According to DFT-PBEsol, ScTiMn4 (F-43m) (-2% biaxial strain in the (111) plane) has a magnetic moment per atom of 0.24 μ_B/atom.

At the r2SCAN+rVV10 level, As2CrTa (No. 164) shows a magnetic moment per atom of 0.00 μ_B/atom.

At the DFT-PBEsol level, N3VZr2 (No. 12) shows a magnetic moment per atom of 0.20 μ_B/atom.

According to r2SCAN+D4, Cl6CuLiSr (No. 149) has a magnetic moment per atom of 0.22 μ_B/atom.

According to N12, Ag2CdTe4V (No. 121) (ε_[001] = -1%, uniaxial) has a magnetic moment per atom of 0.12 μ_B/atom.

At the DFT (r2SCAN) level, GeMoTe3 (No. 148) shows a magnetic moment per atom of 0.59 μ_B/atom.

According to DFT (LDA), Mo2S8SnTi (No. 10) has a magnetic moment per atom of 0.00 μ_B/atom.

According to DFT (LDA), Cr2InN3Y6 (No. 12) (remark: not the ground state) has a magnetic moment per atom of 0.69 μ_B/atom.

At the hybrid DFT (HSE06) level, AuNi4 (No. 12) shows a magnetic moment per atom of 0.73 μ_B/atom.

At the hybrid DFT (HSE06) level, BaIrO6Pd (No. 149) (-2.4% (0001) biaxial strain, out-of-plane dimension fixed) shows a magnetic moment per atom of 0.33 μ_B/atom.

At the PBEsol+SOC level, CoIrNiTa (No. 119) (at the lattice parameters of TaIrPtNi) shows a magnetic moment per atom of 0.25 μ_B/atom.

According to LDA (VWN), gamma′-Co3Ti ((001) in-plane biaxial strain of -1.5%) has a magnetic moment per atom of 0.00 μ_B/atom.

According to WC, AgCuNiTa (No. 119) (at the lattice parameters of TaRhNiCu) has a magnetic moment per atom of 0.00 μ_B/atom.

At the DFT (LDA) level, Cu3Rh2Pt (P3m1) (on the lattice of Ru3Rh2Pt) shows a magnetic moment per atom of 0.00 μ_B/atom.

According to optB86b-vdW+SOC, NiPd7 (No. 225) has a magnetic moment per atom of 0.33 μ_B/atom.

At the r2SCAN+SOC level, As2Ba2MnO2Zn2 (No. 139) shows a magnetic moment per atom of 0.54 μ_B/atom.

At the SCAN level, VSe (P63/mmc) (+2% uniaxial strain along [0001], other dimensions held) (remark: not the ground state) shows a magnetic moment per atom of 1.50 μ_B/atom.

According to DFT (LDA), AlCo2Rh (No. 123) has a magnetic moment per atom of 0.74 μ_B/atom.

According to DFT-PBEsol, AuPt2Ti3 (No. 123) (at the lattice parameters of Sc3Pt2Au) has a magnetic moment per atom of 0.14 μ_B/atom.

At the DFT (r2SCAN) level, pyrochlore Lu2V2O7 (Fd-3m) (+2.4% uniaxial strain along [110]) shows a magnetic moment per atom of 0.18 μ_B/atom. When Lu2V2O7 (Fd-3m) is measured, the net moment is 0.176 μB/atom (at 5 K, by magnetisation measurements, on a polycrystal).

According to DFT (LDA), CuFeN (No. 129) (P = 12 GPa) has a magnetic moment per atom of 0.63 μ_B/atom.

At the PBEsol+SOC level, FeCo4Ni (P3m1) shows a magnetic moment per atom of 1.59 μ_B/atom.

At the r2SCANh level, GaO8V3 (No. 8) (ε_[010] = -2.4%, uniaxial) (remark: doubtful: the cell isn't fully relaxed) shows a magnetic moment per atom of 0.17 μ_B/atom.

At the hybrid DFT (HSE06) level, MnRh2Sc (No. 123) shows a magnetic moment per atom of 1.18 μ_B/atom.

According to DFT (LDA), B2Co3In2 (No. 65) has a magnetic moment per atom of 0.00 μ_B/atom.

At the hybrid DFT (HSE06) level, Br2Cl4K2Mn (No. 139) ((001) in-plane biaxial strain of +1.2%) shows a magnetic moment per atom of 0.33 μ_B/atom.

At the DFT (r2SCAN) level, MnNi4Pt (No. 65) (ε_[100] = +0.75%, uniaxial) shows a magnetic moment per atom of 1.17 μ_B/atom.

According to DFT (r2SCAN), tetragonal Heusler FeRh2Sn (remark: not the ground state) has a magnetic moment per atom of 0.00 μ_B/atom. As measured, it has a saturation moment per atom of 0.925 μB (tetragonally distorted Heusler, 4.2 K).

At the WC level, Mn2NiPt9 (P-3m1) (+1.6% biaxial strain in the (0001) plane) shows a magnetic moment per atom of 0.78 μ_B/atom.

At the DFT (r2SCAN) level, L21 Fe2GeTi (at the lattice parameters of TiFe2Si) shows a magnetic moment per atom of 0.00 μ_B/atom.

At the AM05 level, PdNi2Ga (P4/mmm) (+1.6% biaxial strain in the (110) plane, other dimensions held) shows a magnetic moment per atom of 0.19 μ_B/atom.

At the WC level, FeIrMnSn (No. 47) shows a magnetic moment per atom of 1.39 μ_B/atom.